Mg2Cu3Au [R-3m] by DFT-LDA => volume 15 A^3/atom
vacancy-ordered double perovskite Rb2TiCl6 by BLYP => E_form -2.1 eV atom⁻¹ [experimental value: formation enthalpy = -1767 kJ/mol]
AuCu3-type YSn3 [Pm-3m] by DFT (PBEsol) => volume 25 A^3/atom
Mg3ZnSe4 [Cmmm] by DFT (PBEsol) (remark: without LO-TO splitting) => highest Γ-point phonon frequency 318 cm-1
α-AgF2, +2% biaxial strain in the (001) plane by r2SCAN+D3(BJ) => cell length a 5.309 angstrom, length of lattice vector b 5.758 angstrom, c 5.420 angstrom, ρ_calc 5.847 g/cm^3, average nearest-neighbor distance 2.089 angstrom, min. Ag–1NN distance 2.089 angstrom [experimental value: AgF2 (Pbca): a = 5.101, b = 5.568, c = 5.831 Å (diffraction, on the paper's own axes); unstrained AgF2 (Pbca): density = 5.942 g/cm³ (293 K)]
Si6C5Ge [Cm, No. 8], -3% biaxial strain in the (010) plane by PET-OMAD-S (machine-learned potential) => volume 11 A^3/atom
LaAlO3 [Imma, No. 74], +1.12% shear strain between [100] and [010] by DFT (PBEsol) => lowest zone-center optical phonon frequency (negative if imaginary) 44.43 cm-1, average high-frequency dielectric constant 4.754, polarization-averaged long-wavelength refractive index 2.180 [experimental value: unstrained LaAlO3 (phase not stated): electronic permittivity = 4, refractive index = 4.98 (at 299792 nm, at 1 THz)]
Mg4TeO7 [F-43m, No. 216] by DFT (PBEsol) (remark: doubtful) => harmonic mean of the directional hole effective masses 2.115 m_e
Pb3Zr2O7 [I4/mmm, No. 139] by DFT (PBEsol) => E_form -2.3 eV atom⁻¹
KLiBi2O6 [R32, No. 155], at 6 GPa by DFT (PBEsol) => cell length a 5.649 angstrom, c 13.99 angstrom, ρ_calc 7.217 g/cm^3, average nearest-neighbor distance 2.108 angstrom, min. K–1NN distance 2.420 angstrom, first-shell K bond distance (max.) 2.420 angstrom
TlHgCl3 [Pm-3m, No. 221] by PET-MAD-S 1.6 (machine-learned potential) => G_H 11.96 GPa, polycrystalline Young's modulus (Hill) 32.31 GPa, elastic stiffness coefficient c11 60.21 GPa, elastic stiffness coefficient c12 23.89 GPa, elastic stiffness coefficient c44 8.99 GPa, isotropic Poisson ratio (VRH) 0.350
Sr2HfZrO6 [P4mm, No. 99] by r2SCAN meta-GGA (remark: doubtful: the result may have an error that comes from the set-up or the analysis) => CBM effective mass 0.63 m_e
Ca3TiCP2 [P-6m2] by SevenNet-l3i5 (machine-learned potential) => volume 22 A^3/atom
La2MoO6 [R-3] by DFT (PBE) => volume 20 A^3/atom [experimental value: La2MoO6 (I-42m): volume = 14.85 Å³/atom (diffraction)]
Sr2AlTaO6 [P4/mmm] by MACE-MPA-0 (machine-learned potential) => elastic stiffness coefficient c44 101.1 GPa, isotropic Poisson ratio (VRH) 0.242, v_L (polycrystal) 6.795 km s⁻¹, transverse sound velocity v_t of the polycrystalline aggregate 3.966 km s⁻¹, Debye temperature derived from elastic moduli 565.2 K
CoPdGeSi [Pm, No. 6] by r2SCAN meta-GGA => DOS near E_F (about ±0.2 eV) 0.282 states/eV per atom
SnTe2 [Fd-3m, No. 227], +3% biaxial strain in the (001) plane by r2SCAN meta-GGA => calculated band gap E_g 0.0 eV
GaAlNSb [Pmc2_1, No. 26] by DFT (PBEsol) => E_form -0.3 eV atom⁻¹
LiAgO [I4/mmm, No. 139] by PBE+D3 => volume 13 A^3/atom
Sr2RuNbO6 [P4/mmm, No. 123], -3% biaxial strain in the (001) plane by DFT (PBE) (remark: doubtful) => DOS near E_F (about ±0.2 eV) 0.323 states/eV per atom, spin polarization P close to the Fermi level -10.57 %, highest spin magnetic moment among all atomic sites 0.521 μ_B, strain energy 32.35 meV atom⁻¹
Ge2C [P-3m1], on the lattice of Si2C by DFT (PBE) => DOS near E_F (about ±0.2 eV) 0.274 states/eV per atom
Al2PSb [P3m1] by CHGNet 0.3.0 (machine-learned potential) (remark: without LO-TO splitting) => highest Γ-point phonon frequency 361 cm-1
In6Se7 [P2_1/m, No. 11] by PET-OMAD-S (machine-learned potential) => E_form -0.5 eV atom⁻¹
Mg2SiCO6 [R32, No. 155] by SevenNet-l3i5+D3(BJ) (machine-learned potential) => G_H 48.48 GPa, polycrystalline Young's modulus (Hill) 118.7 GPa, elastic stiffness coefficient c11 175.2 GPa, elastic stiffness coefficient c12 42.27 GPa, elastic stiffness coefficient c13 24.38 GPa, elastic stiffness coefficient c33 126.0 GPa